First-principles data

GGA-PBEsol run on ILaNiO6 (No. 149) finished: V/N = 13 A^3/atom
rVV10 run on ZrSnS3Se (Cm), sheet, 1 layer finished: E_f = -0.9 eV/atom
r2SCAN+SOC run on SiTiZr (No. 139), (001) slab, slab thickness = 22.0 Å finished: calculated E_g = 0.0 eV
r2SCAN+rVV10 run on ordered In0.5Ga0.5Se0.5Te0.5 (No. 186), two-dimensional (2D) nanosheet, 2-layer slab finished: cleavage energy = 0.3 J m-2
LDA run on ordered MgSe0.5Te0.5 (No. 123), (110) slab, slab thickness = 8.6 Å finished: CBM depth below vacuum = 4.5 eV
HISS run on Pt8Ru (No. 139), (110) slab, slab thickness = 5.9 Å finished: density of states N(E) averaged over approximately E_F ± 0.2 eV = 0.656 states/eV per atom
r²SCAN run on ordered Mg0.4Cd0.6Te (No. 44), (100) slab, slab thickness = 6.9 Å finished: calculated E_g = 2.3 eV [measured: Mg0.4Cd0.6Te (alloy, F-43m): band gap 2.35 eV (film, 5 K)]
PBEsol+U run on CrO4U (No. 14), (001) slab, slab thickness = 10.7 Å finished: maximum local spin moment = 2.734 μB
HSE06 run on AsAuO3 (No. 12), (100) slab, slab thickness = 7.3 Å finished: CBM depth below vacuum = 5.3 eV
HSEsol run on Ge4Pd3RhY2 (No. 115), neutral palladium monovacancy (VPd) (4-fold site), 40-atom supercell finished: density of states N(E) averaged over approximately E_F ± 0.4 eV = 0.397 states/eV per atom
r2SCAN+D3(BJ)-ATM run on CuC4N2H4Cl2 (C2/m), sheet, 3 layers finished: valence band maximum below the vacuum level = 5.9 eV
r2SCAN+rVV10 run on CoCu (R3m), Ni substituting for Co (site 1 of 4), 25% Ni finished: density of states N(E) averaged over approximately E_F ± 0.4 eV = 0.632 states/eV per atom, DOS spin polarization near E_F = -55.57 %, M_tot per cell = 6.164 μB, maximum local spin moment = 1.980 μB
MACE-MPA-0 (machine-learned potential) run on P2ScTi2Zr (No. 107) (remark: without LO-TO splitting) finished: highest-frequency Γ mode without LO–TO splitting = 327 cm⁻¹
HSE06 run on In3S2Se2 (No. 12), (110) slab, slab thickness = 14.8 Å finished: calculated lowest direct bandgap = 0.855 eV
HSE06 run on silver aluminum ditelluride (No. 14) finished: calculated E_g = 2.0 eV [measured: AgAlTe2 (chalcopyrite, I-42d): band gap 2.2 eV]
r²SCAN run on BiMg8 (No. 139), (100) slab, slab thickness = 14.6 Å finished: surface energy = 0.8 J m-2
optB88-vdW run on GeHf3Si2Ti3 (No. 157) finished: density of states N(E) averaged over approximately E_F ± 0.4 eV = 0.716 states/eV per atom
v2-sregTM run on Ba8PPd3 (No. 166), neutral phosphorus-on-palladium antisite (PPd), 24-atom supercell finished: density of states N(E) averaged over approximately E_F ± 0.4 eV = 0.835 states/eV per atom
HSE06 run on BaGaLiP2 (No. 12), (100) slab, slab thickness = 10.8 Å finished: CBM depth below vacuum = 2.5 eV
HSE06 run on DyAlO3 (Pnma), (001) surface, 10.3 Å film (remark: doubtful) finished: valence band maximum below the vacuum level = 7.1 eV
r2SCAN+rVV10 run on Bi2RhZr6 (No. 189), substitutional lead on the bismuth site (PbBi), on 1 of 6 sublattice sites finished: density of states N(E) averaged over approximately E_F ± 0.4 eV = 0.814 states/eV per atom
r²SCAN run on NiPt4V3 (No. 47), neutral platinum monovacancy (v_{Pt}) (next to 4 Ni, 4 Pt and 4 V), relative to the pure elements, supercell of 32 atoms finished: E_form = 2.7 eV
r2SCAN+D3(BJ)-ATM run on Hf3La2O9 (No. 197), substitutional vanadium on the hafnium site, on 1 of 6 sublattice sites finished: ΔE_sub = 3.0 eV
GGA-PBEsol run on Mg3RhCu2In3 (P-62m) (remark: doubtful) finished: density of states N(E) averaged over approximately E_F ± 0.2 eV = 0.362 states/eV per atom
r²SCAN run on CoLa (No. 166), substitutional nickel on the cobalt site (NiCo), on 1 of 14 sublattice sites finished: density of states N(E) averaged over approximately E_F ± 0.4 eV = 1.372 states/eV per atom
r²SCAN run on BaIr2B2 (I4/mmm) finished: V/N = 18 A^3/atom
r²SCAN run on Mn2Te3 (No. 193) finished: magnetic moment = 1.4 Bohr magnetons per atom
HSE06 run on Sc2Mo2B3 (P-1) finished: density of states N(E) averaged over approximately E_F ± 0.4 eV = 0.317 states/eV per atom
GGA-PBEsol run on Pb3SSeTe2Zn (No. 6) finished: mean nearest-neighbour (NN) separation for tellurium = 2.738 Å, mean nearest-neighbour (NN) separation for selenium = 2.487 Å
HSE06 run on SrAuP (P-6m2), (11-20) surface, 8.6 Å film (remark: doubtful: it includes the strain energy of another functional's geometry) finished: surface energy = 0.8 J m-2
mBEEF run on AlNbC2 (R-3m), (11-20) surface, 9.3 Å film finished: density of states N(E) averaged over approximately E_F ± 0.2 eV = 0.213 states/eV per atom
LDA run on BaCaSb (No. 129), (100) slab, slab thickness = 9.9 Å finished: work function = 2.8 eV